r2SCAN+D4 gives H₂SeO₃ (#2) a calculated least direct gap of 5.05 eV. DFT-HSE06 gives Cs₃Cu₃Sb₂ (#166) a calculated least direct gap of 1.94 eV. r2SCAN+U predicts that MnWCl₇ (#131) has a calculated least direct gap of 1.52 eV. DFT-r2SCAN gives cubic cesium cadmium chloride (#221) a calculated least direct gap of 2.99 eV. In the lab, CsCdCl3 (P63/mmc) shows an optical gap of 4.75 eV (optical absorption).